* trigonal InGaAlSb3 (P3m1): PW91 formation energy from the elements -0.16 eV atom⁻¹
* alpha-quartz-type GaAsO4 (P3121), +0.8% biaxial strain in the (10-10) plane: PBEsol lattice parameter c 11.59 Å, volumetric mass density 4.130 g cm⁻³, mean nearest-neighbor separation 1.729 Å, minimum first-shell distance around O 1.706 Å, maximum distance from O to its first-shell neighbors 1.844 Å, lattice strain perpendicular to the (10-10) planes -0.647 %; vs experiment: unstrained GaAsO4 (P3121): a = 4.993, c = 11.366 Å (293 K, diffraction); unstrained GaAsO4 (hexagonal, P3121): density = 4.2 g/cm³
* trigonal SnSi2CGe2 (P3m1): r2SCAN+SOC volume 19.5 Å^3/atom
* hexagonal carbon dioxide (P6222): PBEsol formation energy from the elements -0.73 eV atom⁻¹